Simulation summary

Q: What does SevenNet-0 (machine-learned potential) give for nickeline (NiAs) in P6₃/mmc?
A: The volume per atom is 14.4 Å3/atom.
Experiment gives NiAs (P63/mmc) a volume of 14.07 Å³/atom (diffraction).

Q: What does DFT-PBE give for a SnO₂(0001) slab in P3₁21 (8.3 Å thick film) (remark: doubtful: it includes the strain energy of another functional's geometry)?
A: The surface energy per unit area is 0.59 J m-2.

Q: What does SevenNet-l3i5 (machine-learned potential) give for a Sc₂Se₃(0 1 0) slab in Pnma (7.6 Å thick film)?
A: The surface energy per unit area is 0.23 J m-2.

Q: What does DFT-PBEsol give for the (11-20) surface of GaAlN2 in R3m (7.8 Å film)?
A: The ionization potential is 5.67 eV.

Task: estimate the DFT-r2SCAN result for CrMo in Pm-3m (remark: doubtful: it includes the strain energy of another functional's geometry).
Answer: ΔE_mix vs. Im3̄m Cr and Im3̄m Mo 53.87 meV per atom

Task: estimate the DFT (LDA) result for a Fe₃CoB₂(1 1 0) slab in Fmm2 (3.5 Å thick film).
Answer: average nearest-neighbour interatomic distance 1.956 Å, z_max − z_min of the slab's atomic positions 2.448 Å and min. internuclear distance 1.821 Å

Q: What does HSE06@PBE give for rhombohedral In₂O₃?
A: The computed band-gap energy is 2.65 eV.
When it is measured, the optical gap is 3.7 eV (corundum (α)).

Task: estimate the DFT-r2SCAN result for a vanadium-on-Hf substitution in C15 HfZn₂ (1 out of 8) (remark: doubtful: it includes the strain energy of another functional's geometry).
Answer: substitution energy E_sub 0.82 eV

Q: What does PET-OMAD-S (machine-learned potential) give for InSb?
A: The volume per atom is 34.6 Å3/atom.
When it is measured, the volume is 34.12 Å³/atom (diffraction).

Task: estimate the HSE06@PBE result for Li2NbBiO6 in R-3.
Answer: computed band-gap energy 2.85 eV

Q: What does rVV10 give for a neutral Mo interstitial in ordered W₀.₅Mo₀.₅S₀.₅Se₁.₅ in P3m1 (24-atom cell, chemical potentials of the pure elements) (remark: doubtful: the cells may differ in a second way, such as a distortion that only some of them made, so their differences needn't come from the stated change)?
A: The ΔE_f is 4.40 eV.

Task: estimate the WC result for a two-dimensional (2D) nanosheet of ordered SnMg₀.₅Cd₀.₅O₂ (remark: doubtful).
Answer: EA 2.94 eV

Q: What does DFT-PBE give for an ordered In₀.₂₅Ga₀.₇₅Sb(112̄0) slab in R3m (11.2 Å thick film)?
A: The EA is 4.06 eV.

Task: estimate the HSEsol result for an ordered Sc₀.₅In₀.₅N(1 1 0) slab in P4/mmm (9.1 Å thick film).
Answer: EA 3.40 eV

Task: estimate the DFT-PBEsol result for Bi₃SbS₂Te₄ in Cm (remark: doubtful: it includes the strain energy of another functional's geometry).
Answer: formation enthalpy -0.23 eV atom⁻¹

Q: What does PBE+D3(BJ) give for a neutral P vacancy (site 1 of 4) in In₅Ga₂P₇ in Cm (supercell size: 28 atoms) (remark: doubtful: the moment doesn't fit the electron count, so bands are partly filled on this k-mesh)?
A: The computed widest band gap in the vicinity of the Fermi level is 0.260 eV and the computed HOMO-LUMO energy gap ΔE_HL is 0.000 eV.

Q: What does PBE+D3(BJ) give for TiSn₂Se₆ in C2/m?
A: The mean interlayer spacing ⟨d⟩ is 5.837 Å.

Task: estimate the DFT-PBEsol result for ordered Cs₀.₅Rb₀.₅NiCl₃ in P6̄m2.
Answer: highest spin moment of any atom 1.413 μB and enthalpy of mixing ΔH_mix from the P63/mmc end members CsNiCl₃ and RbNiCl₃ 1.774 meV per atom

Task: estimate the DFT-PBEsol result for a neutral O vacancy in GeSiN₂O in P2₁ (30-atom cell, chemical potentials of the pure elements) (remark: doubtful).
Answer: ΔE_f 4.36 eV

Task: estimate the DFT-PBEsol result for Sn substituting for Si (site 1 of 3) in Ge4Si3C in R3m (1 in 12).
Answer: electronic density of states near the Fermi level (within about 0.4 eV) 0.117 states/eV per atom

Task: estimate the SevenNet-l3i5 (machine-learned potential) result for neutral Ge on the Sn site in ordered Sn₀.₅Ge₀.₅O₂ in Pnc2 (24-atom cell, chemical potentials of the pure elements).
Answer: ΔE_f 0.39 eV

Q: What does PW91 give for an AlAs(1 1 0) slab (8.1 Å thick film)?
A: The EA is 4.23 eV.
Experiment gives AlAs (F-43m) an electron affinity of 3.5 eV (300 K).

Q: What does DFT-PBEsol give for a neutral Ti-on-Nb antisite in TiNbCo4 in F-43m (24-atom cell) (remark: doubtful)?
A: The total magnetic moment per cell is 6.025 μB.

Task: estimate the HSE06@PBE result for the (010) surface of Ag4SeTe in Pc (8.7 Å film).
Answer: computed band-gap energy 1.12 eV

Task: estimate the DFT-PBEsol result for a neutral Co vacancy (next to 2 Co, 2 Pt and 6 Si) in Co₂PtPdSi₄ in Pm (32-atom cell, chemical potentials of the pure elements).
Answer: ΔE_f 2.18 eV

Task: estimate the DFT-PBEsol result for a neutral Zr vacancy in ZrTiN in Cmmm (supercell size: 24 atoms).
Answer: mean outward displacement of first-shell atoms from the defect site 0.033 Å and largest displacement magnitude among host-lattice atoms 0.074 Å

Q: What does DFT-PBEsol give for ordered Na₀.₇₅Li₀.₂₅BO₂ in P1?
A: The conduction-band effective mass is 0.61 m_e.

Task: estimate the DFT-PBEsol result for a (001) film of ScS (about 8 Å thick, with In for the outermost Sc).
Answer: work function Φ 4.49 eV

Q: What does DFT-PBE give for a Hf-on-Ca substitution in CaB₆ in Pm3̄m (1 out of 8)?
A: The substitution energy E_sub is 2.81 eV.

Q: What does MACE-MPA-0+D3(BJ) (machine-learned potential) give for orthorhombic perovskite LaScO₃?
A: The volume per atom is 13.3 Å3/atom.
When it is measured, the volume is 13.31 Å³/atom (diffraction).

Q: What does DFT-PBE give for the (110) surface of Ta in Im-3m (9.4 Å film)?
A: The surface energy per unit area is 2.35 J m-2.
In experiments on Ta (Im-3m), the mean surface energy is 2.5 J/m² (solid at melting point).

Q: What does DFT-PBE give for the (11-20) surface of SnSi3 in P3m1 (6.1 Å film, hydrogen-capped)?
A: The surface energy γ relative to the bulk crystal and gas-phase H₂ is 0.115 J m-2.